DFT results

According to r2SCAN, Li3MgSiN3 (Pbca) has a density of 2.48 g/cm³, an energy above competing phases of 57 meV/atom and a cohesive energy of 4.12 eV/atom.
According to r2SCAN, Zr2AlSi2 (Immm) has a bulk modulus of 140 GPa.
According to PBEsol, CaCu4P2 (P42/mnm) has a formation energy of -0.5 eV/atom.
At the r²SCAN+rVV10 level, Ba3GeO (Pbcm) shows a shear modulus of 24 GPa and a Young's modulus of 60 GPa.
At the HSE06 level, LaY3Al4O12 (Pm) shows a calculated band gap with spin-orbit coupling of 6.78 eV.
At the r2SCAN level, Sr2LuCu4O8 (Cmmm) shows a volume of 12 Å³/atom.
According to r2SCAN, MnAu6Al2 (C2/m) (remark: the magnetic order is undecided) has a largest atomic moment of 4.19 μB, a magnetisation of 0.00 T, a size of the spin polarisation at Fermi level of 0.00 % and a lead of parallel spins over the best other order of -1 meV per magnetic atom.
According to HSE06, Zn4GeS6 (Cc) has a formation energy of -0.7 eV/atom.
According to the study of a defect in DD-RSH-CAM (with r²SCAN+rVV10's lattice and size correction), interstitial H in RbTl3Cl2F2 (R-3m) has an interstitial hydrogen's donor level below the conduction-band bottom, by DD-RSH-CAM of 0.61 eV, a defect's acceptor level by DD-RSH-CAM, above the valence-band top of 3.51 eV, a defect's deepest level by DD-RSH-CAM, from the nearer band edge of 0.61 eV and a formation energy of interstitial H⁺ at the valence-band top, from H2 gas, by DD-RSH-CAM of -2.28 eV.
At the r²SCAN+rVV10 level, NiWO4 (P2/c) shows a density of 8.09 g/cm³ and an energy above competing phases of -74 meV/atom.
At the r2SCAN level, CuZn2CoS4 (I-42m) shows a density of 4.27 g/cm³, an energy above competing phases of 69 meV/atom, a cohesive energy of 3.57 eV/atom and a states at Fermi level of 0.45 per eV per atom.
According to HSE06, ZnGeMoO6 (Pbcn) has a calculated band gap of 3.4 eV.
At the r²SCAN+rVV10 level, the (010) surface of Sb(SeO3)F3 (P-1) shows a surface energy of 0.1 J/m2.
At the r2SCAN level, TmAu2 (I4/mmm) shows a volume of 20 Å³/atom. Measurements on TmAu2 (I4/mmm) find a volume of 19.69 Å³/atom (diffraction).
According to r2SCAN, the (111) surface of Be4BCl3F8 (Amm2) has a surface energy of 0.4 J/m2.
At the the study of a defect (r²SCAN+rVV10, against HSE06's band edges, with one trapped carrier's self-interaction removed) level, a K vacancy in K2Ag(HF2)I2 (C2221) shows a defect's formation energy in mid-gap, under the growth that favours it of -0.64 eV.
According to HSE06, ordered SrTe0.5Se2.5 (Cmm2) has a calculated least direct gap of 1.91 eV and a calculated band gap with spin-orbit coupling of 1.76 eV.
According to RPBE, the (001) surface of ScMg2Ni (P4mm) (slab: large) has an adsorption energy of H by RPBE of -0.14 eV, an adsorption energy of CO by RPBE of -0.70 eV and an adsorption energy of H less that of CO by RPBE of 0.57 eV.
At the r2SCAN level, Ca3Zn3Al10Te20 (P1) shows a volume of 32 Å³/atom.
At the r2SCAN level, LiSr5GdMg5O12 (P-1) shows a net magnetic moment of 0.0 μB/atom.
At the r2SCAN level, the (110) surface of LiTlSe2 (I-42d) shows an ionization energy of 6.2 eV.
At the r2SCAN level, Sc10Nb6C15 (Im-3m) shows a density of 5.16 g/cm³, an energy above competing phases of 50 meV/atom, a cohesive energy of 6.90 eV/atom and a states at Fermi level of 0.26 per eV per atom.
According to r²SCAN+U+rVV10, the (010) surface of Ni(NO3)2 (P21/c) has a surface energy of 0.4 J/m2.
According to r2SCAN, FePt2Cd (I4/mmm) has a formation energy of -0.3 eV/atom.